First-principles data

r2SCAN+rVV10 run on Bi2CdO6 (P-31m) finished: shear modulus μ = 25 GPa, E = 65.7 GPa
r2SCAN run on CsVTeO6 (Ima2) finished: shear modulus μ = 78 GPa, E = 191 GPa
r2SCAN run on cubic AlTi3C (Pm-3m) finished: shear modulus μ = 109 GPa, E = 267 GPa; vs experiment: shear modulus = 83.4 GPa (powder), Young's modulus = 208.9 GPa (powder)
r2SCAN+rVV10 run on PbGeMo2S6 (Pc) finished: shear modulus μ = 21 GPa, E = 53 GPa
r2SCAN run on orthorhombic La2BaO4 (Cmcm) finished: shear modulus μ = 35 GPa, E = 95 GPa
r2SCAN run on ε-NbN (P63/mmc) finished: shear modulus μ = 221 GPa, E = 543 GPa; vs experiment: NbN (hexagonal epsilon-NbN, P63/mmc): shear modulus = 200.5 GPa (ceramic, 300 K, ultrasonic interferometry); NbN (ε, hexagonal, P63/mmc): Young's modulus = 480 GPa
r2SCAN run on orthorhombic Ta3GdGe (Pmmn) finished: shear modulus μ = 51 GPa, E = 134 GPa
r2SCAN run on EuRe2 (Fd-3m) finished: shear modulus μ = 42 GPa, E = 117 GPa